Simulation summary

r2SCAN+U run on trirutile Cr2WO6 finished: cell volume per atom = 10.4 Å³ per atom [lab value: volume 10.28 Å³/atom (diffraction)]
hybrid DFT (HSE06) run on triclinic ZnSnP2O7 (P-1, triclinic) finished: net magnetic moment μ = 0.00 Bohr magnetons per atom
r2SCAN+rVV10 run on monoclinic TaNb2TeIBr3Cl3 (Cm, monoclinic) finished: formation energy from the elements = -1.16 eV/atom
DFT (r2SCAN) run on Sc4Ru2ZnAl (P4/mmm), (211) surface finished: surface energy = 1.68 J/m^2
DFT (r2SCAN) run on C49 TiSi2 (Cmcm, orthorhombic) finished: net magnetic moment μ = 0.00 Bohr magnetons per atom
DFT (r2SCAN) run on hexagonal BaTa4O8 (P-6m2, hexagonal) (remark: the magnetic order is undecided) finished: max. atomic moment = 0.07 μ_B, magnetisation μ_0M = 0.04 T, magnitude of the spin polarisation of the Fermi-level density of states = 43 %
r2SCAN+rVV10 run on Sb3AsS6 (Pmc21) finished: formation energy from the elements = -0.26 eV/atom
DFT (r2SCAN) run on Ca2GeSe4 (Pnma) finished: net magnetic moment μ = 0.00 Bohr magnetons per atom
DFT (r2SCAN) run on orthorhombic perovskite SmScO3 finished: mass density = 6.37 g/cm3, energy relative to competing phases = -25 meV atom⁻¹
DFT (r2SCAN) run on orthorhombic AlCl3(011) surface (Fddd, orthorhombic) finished: surface energy = 0.08 J/m^2
DFT (r2SCAN) run on rhombohedral BiAlO3 finished: hydrostatic piezoelectric charge coefficient = 26.8 pC/N, minimum principal piezoelectric strain coefficient for a field along the polar axis = 4.6 pC/N, largest shear piezoelectric strain constant = 138.7 pC/N, largest squared coupling factor of the thickness-shear mode = 48.6 %, thin-film sensor figure of merit (FOM) under substrate clamping = 7.1 GV/m
DFT (r2SCAN) run on orthorhombic RaGeO3 (P2_12_12_1, orthorhombic) finished: r2SCAN electronic dielectric constant = 3.07
r2SCAN+rVV10 run on monoclinic SrGd2ThAs4 (P2/c, monoclinic) finished: formation energy from the elements = -1.66 eV/atom
at 0 K, r2SCAN run on LiAg2SbSeS3 (P1) finished: max. clamped EO coefficient r_ij = 8.52 pm/V, maximum clamped electro-optic figure of merit n³r/ε (ε along the field) = 16.57 pm/V, largest n³r at constant strain = 154.5 pm/V
DFT (r2SCAN) run on B2P2O7F2 (C2) finished: cell volume per atom = 11.2 Å³ per atom
DFT (r2SCAN) run on tetragonal TaPd2Pt (I4/mmm, tetragonal) finished: net magnetic moment μ = 0.00 Bohr magnetons per atom